DFT results

NaHf3O6 [Cm]
functional: r2SCAN meta-GGA
computed band gap: 0.00 eV

InCrO3 [R-3]
functional: r2SCAN meta-GGA
largest spin moment on one atom: 2.598 μB
expt.: InCrO3 (Pnma): ordered moment = 2.5 μB (for Cr, at 1.5 K, by neutron diffraction, on a polycrystal)